Calculations on zircon DyVO4 with GGA-PBE yield a volume of 13.6 Å³/atom. Measurements on it find a volume of 13.42 Å³/atom (diffraction).
Calculations on AlB2-type LuB2 with LDA yield a volume of 10.6 Å³/atom. In the lab, it shows a volume of 11.26 Å³/atom (diffraction).
Calculations on AlTi4N3 MAX phase with r2SCAN0 yield a volume of 11.0 Å³/atom. As measured, it has a volume of 11.33 Å³/atom (diffraction).
Calculations on tetragonal TiRh with r2SCAN+rVV10 yield a volume of 14.6 Å³/atom. In experiments on TiRh (P4/mmm), the volume is 14.60 Å³/atom (diffraction).